{"compound": "Cs2AgAuTe2", "space_group": "P-6m2", "system": "uniaxial strain ε = +1% along [0001]", "method": "BEEF-vdW", "volume [Å³ per atom]": 40.2}
{"compound": "Zr4In3", "space_group": "P6/mmm", "method": "HSE03", "volume [Å³ per atom]": 22.1}
{"compound": "hexagonal diamond Sn", "space_group": "P63/mmc", "method": "GGA-PBEsol", "volume [Å³ per atom]": 34.7, "expt.": "Sn (I41/amd): volume 27.05 Å³/atom (diffraction)"}
{"compound": "RbK2ReO4", "space_group": "I-4", "system": "-1.6% biaxial strain in the (001) plane", "method": "GGA-PBEsol", "volume [Å³ per atom]": 19.1}